Compound  Space group  Method  Atomic volume [Å³/atom]  observed
GaN  P4_2/mnm  GFN1-xTB (tight binding)  13.6  GaN (P63mc): volume = 11.52 Å³/atom (diffraction)